Computed values

Task: estimate the r2SCAN shifted to the HSE06 gap result for KV$_2$AsO$_8$ (space group C2/m).
Answer: refractive index n for 589 nm light polarised nearly normal to the b–c plane 1.91, refractive index along the b axis at 589 nm 1.92 and 589 nm refractive index for polarization 3° off the c-axis 2.01

Task: estimate the r2SCAN+U+rVV10 result for KSnVCl$_6$ (space group P312).
Answer: electron band mass 4.60 m0

Q: What does r2SCAN+rVV10 give for AmO2(H2AsO4)2·H2O (space group C2/c)?
A: The formation enthalpy is -1.4 eV per atom.

Q: What does r2SCAN give for PtCu$_2$Zn (space group I$\bar{4}$m2)?
A: The 5d orbital population per Pt atom (occupied states) is 9.3, the occupied Pt 5d band center relative to the Fermi level is -3.45 eV, the 3d orbital population per Cu atom (occupied states) is 9.8, the occupied Cu 3d band center relative to the Fermi level is -2.93 eV, the 3d orbital population per Zn atom (occupied states) is 10 and the occupied Zn 3d band center relative to the Fermi level is -7.52 eV.

Q: What does r2SCAN give for TiNb$_2$Ir (space group P4$_2$/mmc)?
A: The formation enthalpy is -0.6 eV per atom.

Task: estimate the r2SCAN result for Ba$_2$Mg$_6$Au$_3$ (space group P$\bar{6}$2m).
Answer: imaginary part of the interband dielectric function at 3 eV 3.2 and imaginary part of the interband dielectric function at 5 eV 3.8

Task: estimate the r2SCAN+rVV10 result for La8GeAs3Te4 (space group R-3m).
Answer: N_5s(E$_F$) of Te in states/(eV·Te atom) 0.002 and N_5p(E$_F$) of Te in states/(eV·Te atom) 0.070

Q: What does r2SCAN+U shifted to the HSE06 gap give for MnGaF5 (space group C2/c)?
A: The refractive index in the long-wavelength limit is 1.46, the electronic contribution to the dielectric constant is 2.14, the n(589 nm) is 1.47, the long-wavelength refractive-index anisotropy is 0.013, the optical anisotropy Δn (589 nm) is 0.015 and the ν$_d$ is 78.

Task: estimate the r2SCAN result for Y$_3$Ga$_5$SnO$_{14}$ (space group P321).
Answer: shear modulus G 35.3 GPa, Young modulus 98.0 GPa, Poisson ratio (ν) 0.39, ρ$_{calc}$ 5.63 g/cm^3, B 145 GPa and universal elastic anisotropy (A$_U$) 1.5

Task: estimate the HSE06 result for Zn3Co2Fe12O24 (space group Imm2).
Answer: largest magnitude of the magnetisation integrated over one Fe-centred atomic sphere 4.02 μB, largest magnitude of the magnetisation integrated over one Co-centred atomic sphere 2.88 μB and largest magnitude of the magnetisation integrated over one O-centred atomic sphere 0.41 μB

Q: What does r2SCAN give for NpP (space group Fm-3m)?
A: The magnetisation μ$_{0M}$ is 0.95 T and the spin polarization of the density of states at the Fermi level is 48 %.

Q: What does r2SCAN+rVV10 give for C18H12F4MnN2O6 (space group P-1)?
A: The closest Mn–O contact distance is 2.17 Å.

Q: What does r2SCAN give for BaLa2ScO5 (space group Immm) (remark: metallic, and in good metals electrons carry most of the heat)?
A: The ratio of bulk modulus to shear modulus is 2.07, the longitudinal wave speed c$_L$ is 5.73 km/s, the transverse acoustic velocity is 3.10 km/s, the average sound velocity is 3.46 km/s, the Θ$_D$ is 408 K and the κ$_L$,min is 1.0 W/(m K).

Q: What does r2SCAN+rVV10 give for La4IrSe3 (space group Cmmm)?
A: The ħω_p is 2.32 eV, the rms band velocity at the Fermi level is 2.73 ×10⁵ m/s, the ρ·λ is 27.4 ×10⁻¹⁶ Ω m², the minimum unscreened plasma frequency is 2.11 eV, the maximum Drude plasma frequency is 2.44 eV and the resistivity × MFP along the best axis is 26.1 ×10⁻¹⁶ Ω m².

Q: What does r2SCAN give for NaRa4Bi3O12 (space group Im-3m)?
A: The 6s orbital population per Bi atom (occupied states) is 1.0, the occupied Bi 6s band center relative to the valence band maximum is -8.36 eV, the 6p orbital population per Bi atom (occupied states) is 1.1, the occupied Bi 6p band center relative to the valence band maximum is -3.58 eV, the 2p orbital population per O atom (occupied states) is 5.1 and the occupied O 2p band center relative to the valence band maximum is -1.35 eV.

Q: What does r2SCAN give for La$_{10}$Ga$_3$Sb$_3$ (space group P$\bar{6}$2m)?
A: The B is 43.7 GPa.

Q: What does HSE06 give for Rb$_3$Bi$_2$ScS$_6$ (space group C2/m)?
A: The calculated smallest direct band-gap energy E$_g$,dir is 2.58 eV, the calculated E$_g$ (with SOC) is 2.00 eV and the calculated minimum vertical band gap in the presence of SOC is 2.02 eV.

Q: What does r2SCAN+rVV10 give for BaScSb (space group P4/nmm)?
A: The volume-normalised absorption cross-section of a small spherical particle in water over 400–700 nm is 10 μm²/μm³ and the volume-normalised absorption cross-section of a small spherical particle in water over 700–1350 nm is 9.3 μm²/μm³.

Task: estimate the r2SCAN result for CsRb$_4$Zn$_3$F$_{12}$ (space group Im$\bar{3}$m).
Answer: atomic volume 17 A^3/atom

Task: estimate the r2SCAN result for B2 LiMg.
Answer: g(E$_F$) 0.39 per eV per atom

Task: estimate the r2SCAN result for BaAu2Sn4 (space group P42/mnm).
Answer: bulk resistivity times mean free path along the axis where the product is largest 22.4 ×10⁻¹⁶ Ω m²

Task: estimate the r2SCAN result for BaAg$_6$Zn$_6$ (space group Immm).
Answer: bulk resistivity times mean free path along the axis where the product is largest 14.9 ×10⁻¹⁶ Ω m²

Task: estimate the r2SCAN result for BaAgGaGe$_2$ (space group I$\bar{4}$m2).
Answer: imaginary part of the interband dielectric function at 0.5 eV 51, imaginary part of the interband dielectric function at 0.75 eV 39, imaginary part of the interband dielectric function at 1 eV 28, imaginary part of the interband dielectric function at 1.25 eV 25, imaginary part of the interband dielectric function at 1.5 eV 22 and imaginary part of the interband dielectric function at 2 eV 20

Q: What does r2SCAN+rVV10 give for C$_{16}$H$_4$N$_4$Cl$_4$ (space group P$\bar{1}$)?
A: The splitting of the top two valence bands is 0.25 eV.

Q: What does r2SCAN+rVV10 shifted to the HSE06 gap give for MgPb$_2$As$_2$ (space group Cmc2$_1$)?
A: The refractive index in the long-wavelength limit is 4.86, the electronic contribution to the dielectric constant is 23.6, the n(589 nm) is 4.90, the long-wavelength refractive-index anisotropy is 0.389, the optical anisotropy Δn (589 nm) is 1.178 and the direct absorption edge (α = 1 μm⁻¹) is 0.74 eV.

Q: What does r2SCAN give for Y$_2$RuB$_{10}$ (space group Pbam)?
A: The shear modulus G is 110 GPa, the Young modulus is 276 GPa, the Poisson ratio (ν) is 0.25, the ρ$_{calc}$ is 4.79 g/cm^3, the B is 186 GPa and the universal elastic anisotropy (A$_U$) is 1.7.

Q: What does r2SCAN give for TiNiRhIn (space group F$\bar{4}$3m)?
A: The calculated band gap is 0.0 eV.

Task: estimate the r2SCAN+U result for MgFeNpO6 (space group P-31c).
Answer: splitting between the top valence band and the next same-spin band 0.00 eV

Q: What does r2SCAN give for Sr$_2$CuZn$_4$Ge$_3$ (space group P$\bar{4}$m2)?
A: The imaginary part of the interband dielectric function at 0.5 eV is 29, the imaginary part of the interband dielectric function at 0.75 eV is 18, the imaginary part of the interband dielectric function at 1 eV is 21, the imaginary part of the interband dielectric function at 1.25 eV is 16, the imaginary part of the interband dielectric function at 1.5 eV is 14 and the imaginary part of the interband dielectric function at 2 eV is 19.

Q: What does r2SCAN+rVV10 shifted to the HSE06 gap give for CsCrP$_2$Se$_5$S$_2$ (space group C2)?
A: The calculated absorption onset relative to the band gap is 0.09 eV, the direct absorption edge (α = 10 μm⁻¹) is 2.95 eV, the absorption coefficient at 589 nm from direct transitions is 0.00 per μm and the ideal PCE at 0.5 μm absorber thickness (direct transitions only) is 9.0 %.

Task: estimate the r2SCAN result for Tm4Si2O7S3 (space group I41/amd).
Answer: formation enthalpy -3.2 eV per atom

Task: estimate the r2SCAN result for ScFe2 (space group Fd-3m).
Answer: total magnetic moment per atom 1.1 μB per atom
In the lab, ScFe2 (P63/mmc) shows a net moment of 0.773 μB/atom (at 4 K, from magnetisation isotherms, on a powder).